DFT results

formula & space group & case & method & remark & result & experiment \\
\hline
HgZn3S4 & Cm & at 0.5 GPa & HSE & - & minimum optical phonon frequency ω_min at the Γ point (imaginary modes negative) 36.51 cm⁻¹ & - \\
CaPdAg4 & F-43m & +0.5% biaxial strain in the (111) plane & r²SCAN & - & minimum optical phonon frequency ω_min at the Γ point (imaginary modes negative) 33.50 cm⁻¹ & - \\
MnCoTe & F-43m & - & TPSS & - & density of states N(E) averaged over approximately E_F ± 0.2 eV 0.436 states/eV per atom; ⟨v_F⟩ 4.481 10⁵ m/s; spin polarization around the Fermi energy 99.88 %; largest atomic spin magnetic moment 3.587 μB & - \\
L12 Ni3Sn & Pm-3m & - & LDA & - & density of states N(E) averaged over approximately E_F ± 0.2 eV 0.706 states/eV per atom; ⟨v_F⟩ 1.413 10⁵ m/s & - \\
AuNiSb2 & P-3m1 & - & AM05 & - & density of states N(E) averaged over approximately E_F ± 0.2 eV 0.420 states/eV per atom; ⟨v_F⟩ 7.109 10⁵ m/s & - \\
ordered LiTaSe0.5S1.5 & P3m1 & +0.75% uniaxial strain along [1-100] & HSE & - & calculated band gap 1.09 eV & - \\
BeHgMg2S4 & R3m & - & B3LYP & - & average volume per atom 22.0 Å³ per atom & - \\
ordered Sr2AsCl0.5Br0.5 & P2/m & +2% biaxial strain in the (100) plane & GGA-PBEsol & - & average volume per atom 31.7 Å³ per atom & - \\
GeMoTe3 & R-3 & - & r²SCAN & doubtful: it includes the strain energy of another functional's geometry & E_f -0.10 eV per atom & - \\
AgCd2GaSe4 & I-42m & - & HSE & - & calculated smallest direct gap 1.403 eV; hole effective mass (harmonic mean over directions) 0.328 m_0 & AgCd2GaSe4 (Pmn21): band gap 1.7 eV (293 K, optical absorption edge) \\
SrAl2S4 & I422 & - & GGA-PBEsol & - & calculated smallest direct gap 3.808 eV & - \\
ordered TaAs0.25P1.75 & P1 & - & HSE & - & mixing enthalpy with respect to C2/m TaP2 and C2/m TaAs2 6.979 meV atom⁻¹ & - \\
TiNi4Cu & F-43m & - & revTPSS & doubtful & density of states N(E) averaged over approximately E_F ± 0.2 eV 0.609 states/eV per atom & - \\
TaNbMn2 & P4/mmm & on the lattice of HfNbMn2 & PET-OMat-S (machine-learned potential) & without LO-TO splitting & highest optical phonon frequency at Γ 260 cm⁻¹ & - \\
TiSTe & P-6m2 & - & r2SCAN+rVV10 & - & density of states N(E) averaged over approximately E_F ± 0.2 eV 0.635 states/eV per atom; spin polarization around the Fermi energy 23.89 %; largest atomic spin magnetic moment 0.105 μB & - \\
Ti3MoC2N2 & P4mm & - & PET-OMAD-S (machine-learned potential) & without LO-TO splitting & highest optical phonon frequency at Γ 672 cm⁻¹ & - \\
RuAl3 & P4/nmm & - & PET-OMat-S (machine-learned potential) & - & average volume per atom 14.5 Å³ per atom & - \\
In2AlNAs2 & Cm & - & vdW-DF3-opt2 & - & average volume per atom 21.8 Å³ per atom & - \\
Zn6ZrO8 & Fm-3m & - & optPBE-vdW & - & E_f -1.80 eV per atom & - \\
ZrNiCdAl & P-6m2 & - & HSEsol & - & calculated band gap 0.00 eV & - \\
Rb2CaClI3 & Immm & - & GGA-PBEsol & - & direction-averaged optical dielectric constant 3.097; directionally averaged long-wavelength refractive index 1.760 & - \\
ordered AlAs0.25P0.75 & Amm2 & - & r2SCAN0 & - & calculated smallest direct gap 3.024 eV & - \\
ordered Ba0.5Sr0.5WO4 & I-4 & - & r²SCAN & - & a-axis length 5.545 angstrom; length of lattice vector c 12.30 angstrom; ρ_calc 6.326 g/cm³; mean nearest-neighbour distance 1.931 angstrom & - \\
ordered Si0.5Ge0.5 & R-3m & -1.5% biaxial strain in the (0001) plane & r²SCAN & - & lattice strain Δd/d_0 of the (0001) planes 0.569 % & - \\
TaMoSi2C4 & P3m1 & at 4 GPa & r²SCAN & - & minimum optical phonon frequency ω_min at the Γ point (imaginary modes negative) 69.93 cm⁻¹ & - \\
SnSi11 & P-4m2 & - & GGA-PBEsol & - & minimum optical phonon frequency ω_min at the Γ point (imaginary modes negative) 64.29 cm⁻¹; mean phonon thermal conductivity κ_ph at a temperature of 300 K 37.55 W/(m·K); phonon thermal conductivity perpendicular to the c-axis at 300 K 46.90 W/(m·K); c-axis phonon thermal conductivity κ_ph at T = 300 K 18.84 W/(m·K); κ_l,avg (300 K, no isotope scattering) 39.95 W/(m·K) & - \\
ordered LiMg0.5Zn0.5Sb & P-4m2 & - & SOGGA & - & average volume per atom 22.2 Å³ per atom & - \\
Zr3ScAu4 & I4mm & - & MACE-MPA-0 (machine-learned potential) & doubtful: the cell and its end members may not have kept one structure & mixing enthalpy with respect to P4/nmm ZrAu and P4/nmm ScAu 16.22 meV atom⁻¹ & - \\
LaY2Ga & Pmm2 & - & r²SCAN & doubtful: it relaxed to a cell whose proportions differ from the given one's by over 8% & average volume per atom 28.7 Å³ per atom & - \\
Al2Ga2NAs3 & Cm & - & r²SCAN & - & minimum optical phonon frequency ω_min at the Γ point (imaginary modes negative) 75.40 cm⁻¹ & - \\
Ba2BeN2 & I4/mmm & - & GGA-PBEsol & - & calculated band gap 0.68 eV & - \\
CoPdB2 & Amm2 & - & revTPSS & doubtful: it includes the strain energy of another functional's geometry & E_f -0.16 eV per atom & - \\